rhombohedral Li3Al4AsS6 (R3, no. 146)
functional: evGW0
calculated band gap: 5.26 eV

Ba2ZrTiO6 (Fm-3m)
functional: B3LYP
calculated band gap: 4.14 eV
lab value: Ba2ZrTiO6 (alloy, Pm-3m): band gap = 3.3 eV (diffuse reflectance)

monoclinic SbB3O6 (C2, no. 5)
functional: G0W0 with spin-orbit coupling
calculated band gap: 6.53 eV

rhombohedral YGe2Si6O (R-3m, no. 166)
functional: DFT (r2SCAN)
calculated band gap: 0.66 eV

monoclinic In5Ta5O4(CN2)F20 (Cm, no. 8)
functional: hybrid DFT (HSE06)
calculated band gap: 4.28 eV

Cs2ZnSnTe4 (Fddd)
functional: hybrid DFT (HSE06)
calculated band gap: 1.78 eV

orthorhombic NaBa2GaSe4 (Pnma, no. 62)
functional: hybrid DFT (HSE06)
calculated band gap: 3.09 eV

monoclinic CsCu2NbTe4 (C2, no. 5)
functional: hybrid DFT (HSE06)
calculated band gap: 1.64 eV